formula  space group  system  measured  method  remark  result
BGaAlSb3  P3m1  -  -  PET-MAD-S 1.6 (machine-learned potential)  without LO-TO splitting  highest zone-center phonon 546 cm-1
ordered Mo₀.₇₅W₀.₂₅S₂  Pmm2  (010) biaxial strain, ε = -1.6%  -  PBE+D3(BJ)  -  lattice constant a 3.099 Å; lattice constant b 12.15 Å; lattice constant c 5.369 Å; density 5.981 g/cm³; mean distance to the nearest neighbour 2.390 Å; shortest distance from Mo to its first shell of neighbours 2.388 Å
rhombohedral tungsten disulfide  -  (10-10) biaxial strain, ε = +2%  unstrained WS2 (P63/mmc): highest zone-centre phonon 438.3 cm⁻¹ (powder, 300 K, infrared reflectance)  GFN1-xTB (tight binding)  without LO-TO splitting  highest zone-center phonon 439 cm-1
Ba2SrTi3O9  Cmmm  -3.6% uniaxial strain along [010]  -  MACE-MPA-0+D3(BJ) (machine-learned potential)  -  volume 12.4 Å³/atom
CHf₂N₄Ti₃  R3m  (0001) biaxial strain, ε = -2%  -  MACE-MPA-0 (machine-learned potential)  -  energy relative to the unstrained cell 14.37 meV/atom; mean in-plane stress, positive in tension -11.12 GPa
rock salt gallium arsenide  Fm-3m  -  -  GGA-PBEsol  -  density of states within about 0.2 eV of the Fermi level 0.547 states/eV per atom; mean Fermi velocity 9.498 10⁵ m/s
ordered Sc₀.₅Al₀.₅N  R-3m  -  -  GW (G0W0@PBE)  -  theoretical smallest direct gap 3.856 eV
SnZr₃  Fm-3m  uniaxially strained by +1.5% along [111]  unstrained SnZr3 (Pm-3n): volume 22.31 Å³/atom (diffraction)  SevenNet-0 (machine-learned potential)  -  volume 22.5 Å³/atom
K4NaCl5  C2/m  +1% biaxial strain in the (001) plane  -  GGA-PBE  -  hole mass (harmonic mean over directions) 1.914 m_e; energy relative to the unstrained cell 0.100 meV/atom; mean in-plane stress, positive in tension 0.334 GPa
BInNP  R3m  -  -  PBE+D3(BJ)  doubtful: the gap is so narrow that the bands may be crossed or inverted  theoretical smallest direct gap 0.051 eV
Co₂Ga₃NaO₈  Pmna  -  -  PBE+U  -  formation energy -1.84 eV/atom
Mg2YB6  Cmmm  -  -  PET-OMat-S (machine-learned potential)  -  formation energy -0.26 eV/atom